Simulation summary

Crystal  Symmetry  Case  experimental value  Theory  Result
CdTiO3  R3c  on the lattice of MgTiO3  unstrained CdTiO3 (Pnma): band gap 2.8 eV (powder, diffuse reflectance)  GW (G0W0@HSE06)  calculated direct gap Eg,dir 4.516 eV
Au2CaTe2  P-3m1, No. 164  at the lattice parameters of SrAu2Te2  -  LDA  calculated electronic band gap 0.00 eV
CdI2-type VI2  P-3m1  +3% uniaxial strain along [1-100], other dimensions held  -  r2SCAN+rVV10  net magnetization 1.00 μB per atom
OsPbF6  R-3, No. 148  -  -  r2SCAN  atomic volume 16.1 Å³ per atom